Simulation summary

PBE run on GeSnN2 [R-3m] finished: volume = 13.2 Å³/atom
PET-OMAD-S (machine-learned potential) run on ReMoS2Te2 [Imm2, no. 44], +2.4% biaxial strain in the (001) plane finished: energy relative to the unstrained cell = 6.201 meV/atom, mean in-plane stress, positive in tension = 1.694 GPa
PBEsol run on Co-Hf-Ga compound Co2HfGa2 [I4/mmm, no. 139] finished: density = 10.22 g/cm³, mean distance to the nearest neighbour = 2.414 Å, lattice constant a = 3.833 Å, lattice constant c = 9.642 Å, mean distance from the Ga site to its 5 nearest neighbours = 2.294 Å
PBE+D2 run on rock-salt GaN [Fm-3m] finished: volume = 9.6 Å³/atom; vs observed: GaN (P63mc): volume = 11.52 Å³/atom (diffraction)
PBEsol run on hafnium titanium nickel silicide HfTi2Ni2Si3 [Pm, no. 6], +3% biaxial strain in the (001) plane finished: longest distance from Si to its first shell of neighbours = 2.766 Å, strain normal to the (001) plane = -4.573 %
GLLB-SC run on Ge5STe4 [Cm, no. 8], -1.2% biaxial strain in the (001) plane finished: calculated band gap = 0.84 eV
PBEsol run on Co-Pd-Ni compound Co4Pd3Ni [Amm2, no. 38], -1% biaxial strain in the (001) plane finished: density of states within about 0.2 eV of the Fermi level = 1.002 states/eV per atom, spin polarisation near the Fermi level = -70.65 %, largest spin moment on one atom = 1.813 μB, energy relative to the unstrained cell = 2.962 meV/atom, mean in-plane stress, positive in tension = -3.804 GPa
GW (G₀W₀@PBE) run on SiGe [I-4m2, no. 119], -2.4% biaxial strain in the (001) plane finished: calculated band gap = 0.69 eV; vs observed: Si0.5Ge0.5 (alloy, amorphous): optical gap = 1.45 eV (film, hydrogenated a-Si,Ge:H, about 50 at.% Ge, glow discharge, Tauc plot)
MS2 run on TaCo2Ag [P4/mmm] (remark: doubtful: it includes the strain energy of another functional's geometry) finished: formation energy = 0.13 eV/atom
LDA run on gallium aluminum nitride Ga2AlN3 [P3m1, no. 156], +3% uniaxial strain along [11-20] finished: mean transverse strain = -0.787 %
PBEsol run on potassium sodium copper chloride K3NaCuCl6 [R-3m, no. 166] finished: formation energy = -1.52 eV/atom
SevenNet-0 (machine-learned potential) run on potassium yttrium titanium oxide KYTi2O6 [Amm2, no. 38] finished: volume = 12.1 Å³/atom
PBEsol run on 21R-SiC [R3m, no. 160] finished: lattice constant a = 3.079 Å, lattice constant c = 52.87 Å, density = 3.221 g/cm³, mean distance to the nearest neighbour = 1.885 Å, shortest distance from Si to another atom = 1.885 Å; vs observed: a = 3.08, c = 52.89 Å (21R); SiC (phase not stated): density = 3211 kg/m³, or 3.211 g/cm³ (whisker)
r²SCAN+rVV10 run on SbNbAs2F2 [P-6m2, no. 187] finished: density of states within about 0.2 eV of the Fermi level = 0.262 states/eV per atom
r2SCAN run on manganese cobalt lead silicide MnCo3PbSi3 [R3, no. 146] (remark: doubtful: it includes the strain energy of another functional's geometry) finished: formation energy = 0.01 eV/atom
PET-OMat-S+D3(BJ) (machine-learned potential) run on Al2NP [R3m, no. 160], -1.5% uniaxial strain along [0001] finished: volume = 14.7 Å³/atom